First-principles data

We ran r2SCAN on Mg₃Co₅B₂ (No. 55) (non-spin-polarized) and found that its heat of formation is -0.01 eV/atom.
We ran r2SCAN on NaCeIO6 (P312) and found that its heat of formation is -1.63 eV/atom.
We ran r2SCAN on CaAc2S4 (I-42d) and found that its heat of formation is -2.49 eV/atom.
When KMnGa₂As (No. 123) is calculated with r2SCAN, the heat of formation is -0.41 eV/atom.
When K₂CuNbS₄ (No. 70) is calculated with r²SCAN+rVV10, the heat of formation is -1.23 eV/atom.
We ran r²SCAN+U+rVV10 on Rb₄Co₃I₁₂ (No. 166) and found that its heat of formation is -0.80 eV/atom.
We ran PBE on LiRh₃ (No. 44) and found that its heat of formation is -0.14 eV/atom.
We ran PBE on CrBeB4 (F-43m) and found that its heat of formation is 0.03 eV/atom.
When Mg₄CdTe₅ (No. 82) is calculated with HSEsol, the heat of formation is -0.92 eV/atom.
When RbIrSe2 (R-3m) is calculated with PBE, the heat of formation is -0.59 eV/atom.
When Rb4Sn3Br12 (R-3) is calculated with r²SCAN+rVV10, the heat of formation is -1.32 eV/atom.
When Na₂LiAlH₆ (No. 225) is calculated with PBE, the heat of formation is -0.22 eV/atom.
When NiBe (Pm-3m) (no spin) is calculated with r2SCAN, the heat of formation is -0.46 eV/atom.
When CdF (I4/mmm) is calculated with HSE06, the heat of formation is -1.62 eV/atom.
We ran HSE06 on RbPaS₃ (No. 221) and found that its heat of formation is -1.74 eV/atom.
When Gd₂TeS₂ (No. 71) is calculated with r2SCAN, the heat of formation is -2.12 eV/atom.
When Co2O3 (R-3c) is calculated with PBE+U, the heat of formation is -1.20 eV/atom.
We ran PBE on neptunium bismuthide (No. 123) and found that its heat of formation is 0.08 eV/atom.
When NaAgZr₂F₁₁ (No. 2) is calculated with r2SCAN, the heat of formation is -3.36 eV/atom.
We ran r2SCAN on Ti₂Fe₂H (No. 51) and found that its heat of formation is -0.23 eV/atom.
We ran r2SCAN on U₃Pt₂AuGa₃ (No. 189) and found that its heat of formation is -0.71 eV/atom.
We ran r²SCAN+D4 on TeO2 (Pnma) and found that its heat of formation is -1.03 eV/atom. In the lab, TeO2 (P43212) shows a formation enthalpy of -322.7 kJ/mol (298.15 K).
We ran r2SCAN on Hg₆Ge₃Se₁₁ (No. 1) and found that its heat of formation is -0.24 eV/atom.
We ran r2SCAN on Nb₂Se (No. 12) and found that its heat of formation is -0.62 eV/atom.
When CsSe (No. 71) is calculated with r2SCAN, the heat of formation is -1.14 eV/atom.
We ran PBE+U on V₄Si₂O₁₁ (No. 1) and found that its heat of formation is -2.66 eV/atom.
When NiAs-type IrTe is calculated with r2SCAN, the heat of formation is 0.07 eV/atom.
When Cu₃(NH₃)₄Br₄ (No. 87) is calculated with r2SCAN, the heat of formation is -0.45 eV/atom.
We ran PBE on CdP2 (I4122) and found that its heat of formation is -0.14 eV/atom.
We ran PBE on Li₅Sr₂Ni₂N₄ (No. 139) and found that its heat of formation is -0.43 eV/atom.
When Sr2YPO6 (Fm-3m) is calculated with r2SCAN, the heat of formation is -3.08 eV/atom.
When Cs3SbO3 (P213) is calculated with HSEsol, the heat of formation is -1.53 eV/atom.